We ran r²SCAN on the AuNb3(110) surface (P4/mmm, tetragonal) (9.5 Å thick film) (remark: doubtful) and found that its density of states within about 0.2 eV of the Fermi energy is 0.961 states/eV per atom.
We ran DD-RSH-CAM on Ba2In2O5 (barium indate) (Pmm2, orthorhombic) and found that its theoretical largest Eg near the Fermi energy is 2.631 eV and its theoretical HOMO-LUMO energy gap ΔEHL is 2.631 eV. As measured, Ba2In2O5 (Ima2) has an optical gap of 2.94 eV (at an unstated temperature, by diffuse reflectance spectroscopy, on a polycrystal).
When Au2RbAsS4 (I222, orthorhombic) is calculated with GAM, the harmonic average of the effective mass of holes over crystal directions is 0.936 m_0, the G_Hill is 6.03 GPa, the Young's modulus E in the Hill approximation is 16.08 GPa, the Poisson's ratio (Voigt–Reuss–Hill average) is 0.334 and the longitudinal wave velocity of the polycrystalline aggregate is 2.241 km s⁻¹.
We ran rev-vdW-DF2 on VZrHfSe6 (R3, rhombohedral) and found that its formation enthalpy is -1.1 eV atom⁻¹.
When a neutral Ra-site vacancy (VRa) in Bi2ZnRa2 (C2/c, monoclinic) (simulation box of 30 atoms) is calculated with HSE, the theoretical largest Eg near the Fermi energy is 0.706 eV and the theoretical HOMO-LUMO energy gap ΔEHL is 0.000 eV.
We ran r²SCAN on TiZr2Si2 (P4/mbm, tetragonal) and found that its density of states within about 0.4 eV of the Fermi energy is 0.812 states/eV per atom and its mixing energy relative to Ti3Si2 and Zr3Si2 in the P4/mbm structure is -5.857 meV atom⁻¹.
When the (110) surface of Zr2TaRh (P4/mmm) (7.0 Å film) is calculated with LDA, the work function is 3.7 eV.
We ran r²SCAN on the Al6Rh5Ru(001) surface (Immm, orthorhombic) (18.9 Å thick film) and found that its surface energy γ is 2.2 J/m^2.
We ran vdW-DF-cx on the In3CuAgAu(110) surface (C2/m, monoclinic) (4.7 Å thick film) (remark: doubtful) and found that its density of states within about 0.2 eV of the Fermi energy is 0.401 states/eV per atom.
When the Al3AgY3Ge2(10-10) surface (P-62m, hexagonal) (18.1 Å thick film) is calculated with vdW-DF-cx, the work function is 2.5 eV.
When the PbBa2F6(100) surface (Immm, orthorhombic) (4.3 Å thick film) is calculated with r²SCAN, the EA is 0.6 eV.
We ran GW (G0W0 from r2SCAN) on TeSeO4 (Pmc21, orthorhombic) and found that its onset energy of strong light absorption (abs. coeff. 10/μm) is 5.480 eV, its reflectivity R(λ = 589 nm) is 12.23 %, its n at 589 nm is 2.075, its extinction coefficient κ (λ = 589 nm) is 0.000, its n at 193 nm is 2.636 and its extinction coefficient κ (λ = 193 nm) is 1.122.